Calculated properties

Sc2PCl3 (space group P4/mmm) | PBE | elastic constant C33 185.0 GPa | elastic constant C44 18.18 GPa | Poisson's ratio (Hill average) 0.257 | longitudinal speed of sound in a polycrystal 6.295 km/s | transverse speed of sound in a polycrystal 3.602 km/s | elastic Debye temperature 419.4 K
Al2AsBi (space group No. 115), at the lattice parameters of Al2AsSb | r2SCAN | elastic constant C33 99.81 GPa | elastic constant C44 43.98 GPa | Poisson's ratio (Hill average) 0.287 | longitudinal speed of sound in a polycrystal 4.632 km/s | transverse speed of sound in a polycrystal 2.532 km/s | elastic Debye temperature 283.6 K
wurtzite MgSe (space group No. 186) | PBE | elastic constant C33 69.27 GPa | elastic constant C44 14.69 GPa | Poisson's ratio (Hill average) 0.343 | longitudinal speed of sound in a polycrystal 4.568 km/s | transverse speed of sound in a polycrystal 2.233 km/s | elastic Debye temperature 249.2 K
MoN (space group P63/mmc) | PBEsol | elastic constant C33 812.1 GPa | elastic constant C44 241.1 GPa
In2Ba3O5Cl2 (space group No. 139) | PBEsol | elastic constant C33 88.59 GPa | elastic constant C44 26.20 GPa | Poisson's ratio (Hill average) 0.301 | longitudinal speed of sound in a polycrystal 4.465 km/s | transverse speed of sound in a polycrystal 2.384 km/s | elastic Debye temperature 299.7 K
ordered Cd0.5Zn0.5Te (space group No. 156) | vdW-DF-cx | elastic constant C33 84.74 GPa | elastic constant C44 12.35 GPa
PbSnO2 (space group P4mm) | LDA | elastic constant C33 35.92 GPa | elastic constant C44 25.33 GPa | Poisson's ratio (Hill average) 0.280
WC-type NbN (space group No. 187) | PBE | elastic constant C33 755.2 GPa | elastic constant C44 207.4 GPa
Janus SnSSe (space group P3m1) | rev-vdW-DF2 | elastic constant C33 28.88 GPa | elastic constant C44 10.29 GPa
Mg2AsI (space group No. 160) | LDA | elastic constant C33 32.28 GPa | elastic constant C44 4.71 GPa | Poisson's ratio (Hill average) 0.344 | longitudinal speed of sound in a polycrystal 3.406 km/s | transverse speed of sound in a polycrystal 1.661 km/s | elastic Debye temperature 177.2 K
Bi2Mg2Ca (space group No. 164) | LDA | elastic constant C33 68.37 GPa | elastic constant C44 29.07 GPa | Poisson's ratio (Hill average) 0.241 | longitudinal speed of sound in a polycrystal 3.634 km/s | transverse speed of sound in a polycrystal 2.123 km/s | elastic Debye temperature 228.9 K
hexagonal diamond Si | PBEsol | elastic constant C33 210.5 GPa | elastic constant C44 46.87 GPa | Poisson's ratio (Hill average) 0.237 | Vickers hardness (empirical estimate) 9.035 GPa | longitudinal speed of sound in a polycrystal 8.636 km/s | transverse speed of sound in a polycrystal 5.070 km/s; vs expt.: Si (Fd-3m): Vickers hardness = 12 GPa, longitudinal speed of sound = 8.929 km/s (298 K, quasi-isotropic), transverse speed of sound = 5.33 km/s; Si (diamond cubic, Fd-3m): Poisson's ratio = 0.28 (300 K, (100) orientation)
ordered CuCl0.2Br0.8 (space group No. 139) | PBEsol+D3 | elastic constant C33 122.5 GPa | elastic constant C44 15.01 GPa | Poisson's ratio (Hill average) 0.372 | longitudinal speed of sound in a polycrystal 4.040 km/s | transverse speed of sound in a polycrystal 1.826 km/s | elastic Debye temperature 235.3 K
Al2PAs (space group R3m) | PBEsol | elastic constant C33 153.2 GPa | elastic constant C44 37.44 GPa | hole mass (harmonic mean over directions) 0.277 m_e
SnPbBr4 (space group No. 166) | r2SCAN+rVV10 | elastic constant C33 18.80 GPa | elastic constant C44 6.78 GPa | Poisson's ratio (Hill average) 0.319
B2S2Te (space group I41md) | PBE | elastic constant C33 144.1 GPa | elastic constant C44 60.79 GPa | Poisson's ratio (Hill average) 0.156 | longitudinal speed of sound in a polycrystal 5.960 km/s | transverse speed of sound in a polycrystal 3.806 km/s | elastic Debye temperature 483.6 K